First-principles data

Cu3Au-type PdAu3 by GGA-PBE -> bulk modulus 147 GPa
nickel hexathiohypodiphosphate (No. 12), 2D slab, 1L by r²SCAN (remark: not the ground state) -> largest spin moment on one atom 1.412 μB
GeSi5C5Sn (Cm) by GGA-PBEsol -> lattice constant a 5.671 Å, lattice constant b 9.972 Å, lattice constant c 5.722 Å
ordered SnS0.75Se1.25 (No. 1), In incorporated on the Sn sublattice (site 3 of 4), substituted fraction x = 1/8 by r²SCAN (remark: doubtful: it includes the strain energy of another functional's geometry) -> substitution energy 0.4 eV
CoNiGe2Si2(11-20) slab (No. 166), 3.9-Å-thick slab by GGA-PBEsol -> surface energy 1.4 J/m²
ReSTe (No. 186) by PBE+D3(BJ) -> volume 20 Å³ per atom [expt.: ReSTe (F-43m): volume 21.11 Å³/atom (296 K, diffraction)]
Cu3Sn(0001) slab (No. 194), 4.3-Å-thick slab by GGA-PBE -> density of states within about 0.2 eV of the Fermi level 0.499 states/eV per atom
Pt3Ni3Al2 (No. 47), Fe incorporated on the Al sublattice (next to 8 Ni and 4 Pt), 25% Fe-doped, under +2.4% (001) epitaxial strain by GGA-PBE -> density of states within about 0.4 eV of the Fermi level 0.738 states/eV per atom, spin polarisation near the Fermi level -32.44 %, net spin moment of the cell 7.027 μB, largest spin moment on one atom 3.111 μB
AlGaP2 (P-4m2) by PET-OMAD-S+D3(BJ) (machine-learned potential) -> volume 20 Å³ per atom
cubic zirconium(III) nitride, neutral interstitial N, 32-atom host supercell by r²SCAN -> largest shift of a host atom 0.328 Å
Ge7C (No. 215) by r²SCAN -> density 5.467 g/cm³, mean distance to the nearest neighbour 2.232 Å, lattice constant a 5.407 Å, mean distance from C to its 4 nearest neighbours 2.115 Å, mean distance from Ge to its 4 nearest neighbours 2.382 Å
TaNbAsP(0 1 0) slab (No. 44), 6.8-Å-thick slab by GGA-PBEsol -> surface energy 2.7 J/m²
SrMg2Bi2 (No. 164), Sn incorporated on the Bi sublattice, doped with 8.33% tin by GGA-PBEsol -> lattice constant a 4.786 Å, lattice constant c 7.874 Å, mean distance from the doped site to its 4 nearest neighbours 2.866 Å, change in volume per atom -0.429 %
ZnPb(1 1 0) slab (No. 221), 7.8-Å-thick slab by GGA-PBE -> mean distance to the nearest neighbour 3.128 Å, distance between the film's outermost nuclei 5.095 Å, shortest distance between two atoms 3.119 Å
Fe2Ni, (10-10) film, about 10 Å thick ({211} on the underlying cubic axes) by RPBE -> net moment 2.0 μB per atom
SrCaSi (No. 62), neutral Ca-on-Sr antisite defect, 24-atom cell, chemical potentials of the pure elements by GGA-PBE (remark: doubtful: it includes the strain energy of another functional's geometry) -> defect formation energy 0.0 eV
W2Mo3S3Se7 (No. 8), 2D slab, 1L by optB88-vdW (remark: doubtful) -> ionization potential 5.7 eV
IrRhPt2O8 (No. 47) by GGA-PBE -> volume 11 Å³ per atom
ZrCuSi2(1 0 0) slab (No. 129), 5.5-Å-thick slab by GGA-PBEsol -> density of states within about 0.2 eV of the Fermi level 0.566 states/eV per atom
NiAl2 (Immm) by GGA-PBEsol -> density of states within about 0.2 eV of the Fermi level 0.266 states/eV per atom, mean Fermi velocity 7.822 10⁵ m/s
LaYTa2O8 (No. 3), Nb incorporated on the Ta sublattice (site 1 of 2), substituted fraction x = 1/4 by r²SCAN (remark: doubtful: it includes the strain energy of another functional's geometry) -> substitution energy 1.2 eV
HfNbZr2O8 (No. 42), neutral interstitial H atom, 24-atom host supercell by GGA-PBEsol (remark: doubtful) -> density of states within about 0.4 eV of the Fermi level 0.186 states/eV per atom
3C-SiC (F-43m), (110) surface, 15.5 Å film, hydrogen-capped by r²SCAN -> ionization potential 5.3 eV
BiSbSeTe2, neutral vacancy on the Bi sublattice (next to 4 Se and 2 Te) in a sheet, 20-atom host supercell by LDA (remark: doubtful) -> net spin moment of the cell 0.000 μB, largest spin moment on one atom 0.000 μB
ZrPtSi(0 1 0) slab (No. 62), 7.8-Å-thick slab by LDA -> work function 4.7 eV
Ag5In3 (No. 164), Pb incorporated on the Ag sublattice (site 2 of 3), substituted fraction x = 1/20 by GGA-PBE -> lattice constant a 3.135 Å, lattice constant c 20.22 Å, mean distance from the doped site to its 12 nearest neighbours 3.076 Å, change in volume per atom 1.689 %
polar orthorhombic hafnium(IV) oxide(1 0 0) slab (No. 29), 7.8-Å-thick slab by r²SCAN (remark: doubtful: the cells may differ in a second way, such as a distortion that only some of them made, so their differences needn't come from the stated change) -> surface energy 1.5 J/m²
ordered PdGe0.5Si0.5(1 0 0) slab (No. 31), 8.7-Å-thick slab by GGA-PBE -> density of states within about 0.2 eV of the Fermi level 0.412 states/eV per atom
YSeH (P-6m2) by PW91 -> energy of formation -1.5 eV per atom
Sr2OS (R-3m), (11-20) surface, 5.9 Å film by PBE0@PBE -> theoretical band gap 3.3 eV
Ba2CdAs2 (Cmc21), (100) surface, 9.1 Å film by GGA-PBE -> electron affinity 2.8 eV
alpha-elemental bismuth(0001) slab, 15.3-Å-thick slab by LDA -> surface energy 0.4 J/m² [expt.: Bi (phase not stated): mean surface energy 0.55 J/m² (523 K, approximate value)]